Computed values

We ran PBE+D3(BJ) on WSSe in P-3m1 (+3% biaxial strain in the (0001) plane, other dimensions held) (remark: without LO-TO splitting) and found that its highest-frequency Γ mode without LO–TO splitting is 407 cm⁻¹. Experimentally, WSSe (P3m1) has a highest zone-centre phonon of 422 cm⁻¹ (film, 1 layer, 10 K, Raman). When Au6BSi2 in P-62m is calculated with PET-OMat-S (machine-learned potential), the cell volume per atom is 17 A^3/atom. We ran Tersoff (force field) on Ge5Si in P3m1, #156 (+2.25% biaxial strain parallel to (11-20)) (remark: without LO-TO splitting) and found that its highest-frequency Γ mode without LO–TO splitting is 413 cm⁻¹. We ran PBE on iron disilicide in Fmmm, #69 (using the FeGe2 cell parameters) and found that its net magnetization is 0.0 μB per atom. When ZrAg2BaTe4 in Cmm2, #35 (+3% axial strain in the [100] direction) is calculated with PBE, the first-shell Zr bond distance (max.) is 2.781 Å and the mean transverse normal strain is -1.183 %. We ran PBEsol on SnGeO4 in P21/c, #14 (+1% biaxial strain parallel to (001)) and found that its cell volume per atom is 11 A^3/atom. We ran HSE06 on In4Se3S in P-3m1 (P-3m1 order with 0% unlike pairs) and found that its calculated E_gap is 1.3 eV. When Ga2PAs in P-4m2 (on the lattice of Al2PAs) is calculated with PBEsol, the Debye temperature (elastic) is 375.8 K.